Simulation summary

## manganese monotelluride in P63/mmc
hybrid DFT (HSE06) results
largest spin moment on one atom: 4.285 μB
experiment: ordered moment = 4.62 μB (for Mn, at 2 K, by neutron diffraction, on a single crystal)

## Cu5Pt3 in P-6m2
DFT (r2SCAN) results
formation energy: 0.04 eV per atom

## ReRu2Si in Fm-3m
DFT (PBEsol) results
density: 12.78 g/cm³
mean distance to the nearest neighbour: 2.600 Å
lattice constant a: 6.004 Å
mean distance from the Re site to its 8 nearest neighbours: 2.600 Å

## ordered Ti0.5Hf0.5O2 in F-43m, +0.5% (001) biaxial strain
PBEsol+D3(BJ)+SOC results
volume: 26.8 Å³ per atom

## Al2SeS in P-6m2
hybrid DFT (HSE06) results
calculated band gap: 1.95 eV

## HfWTi2O8 in P-4m2, +2% biaxial strain in the (110) plane
DFT (PBEsol) results
remark: doubtful
density of states within about 0.4 eV of the Fermi level: 0.448 states/eV per atom
spin polarisation near the Fermi level: 45.79 %

## TaNbP2 in Pmm2, -1.5% biaxial strain in the (010) plane
MACE-MPA-0 (machine-learned potential) results
volume: 15.2 Å³ per atom

## MgO2Sn in P4mm
DFT (LDA) results
volume: 16.9 Å³ per atom

## CoTi in Pm-3m, +1.5% (001) biaxial strain
MEAM (force field) results
remark: without LO-TO splitting
highest zone-center phonon: 302 cm⁻¹

## GeSb2S2Te2 in R3m, at 6 GPa
rev-vdW-DF2 results
lattice constant a: 3.946 Å
lattice constant c: 36.70 Å
density: 6.395 g/cm³
mean distance to the nearest neighbour: 2.754 Å
shortest distance from S to its first shell of neighbours: 2.542 Å
longest distance from S to its first shell of neighbours: 2.661 Å

## strontium titanium oxide in P4mm
MACE-MPA-0 (machine-learned potential) results
volume: 12.3 Å³ per atom
experiment: SrTiO3 (Pm-3m): volume = 11.91 Å³/atom (diffraction)

## AuBiTe2 in P3m1
DFT (PBEsol) results
volume: 35.5 Å³ per atom

## GeSiO4 in Pmn21, +1.6% biaxial strain in the (001) plane
DFT (PBEsol) results
hole mass (harmonic mean over directions): 1.333 m_e
energy relative to the unstrained cell: 6.458 meV/atom
mean in-plane stress, positive in tension: 7.551 GPa

## HfSSe3Sn in P3m1, P = 3 GPa
PET-OMat-S+D3(BJ) (machine-learned potential) results
remark: without LO-TO splitting
highest zone-center phonon: 333 cm⁻¹

## Cu2InAlO4 in P-3m1
r2SCAN+D3(BJ) results
remark: doubtful
hole mass (harmonic mean over directions): 3.367 m_e

## calcium digermanide in P6/mmm
DFT (LDA) results
volume: 22.0 Å³ per atom

## hcp yttrium in P63/mmc
PET-OMat-S (machine-learned potential) results
volume: 32.9 Å³ per atom
experiment: volume = 33.01 Å³/atom (diffraction)

## SrCaNb2O6 in P4/mmm
MACE-MPA-0 (machine-learned potential) results
remark: without LO-TO splitting
highest zone-center phonon: 653 cm⁻¹

## TaNbMo2Ir4Si4 in Pm, -2.4% biaxial strain in the (001) plane
DFT (PBEsol) results
density of states within about 0.4 eV of the Fermi level: 0.527 states/eV per atom
largest spin moment on one atom: 0.005 μB
mean in-plane stress, positive in tension: -11.87 GPa

## AlBN2 in C2/m
rev-vdW-DF2 results
calculated smallest direct gap: 2.638 eV

## RbSmFe4As4 in P4/mmm
DFT (PBE) results
lattice constant a: 3.980 Å
lattice constant c: 11.98 Å

## GeSe, sheet, +1.6% uniaxial strain along a shortest lattice vector
HSE06@PBE results
calculated smallest direct gap: 1.251 eV

## thallium nickelate in Pnma
PBE+U results
volume: 11.3 Å³ per atom
experiment: TlNiO3 (P21/c): volume = 10.66 Å³/atom (diffraction)

## Cr2Mg2MnO8 in Pmn21
PBE+U results
magnetic moment: 0.54 μB per atom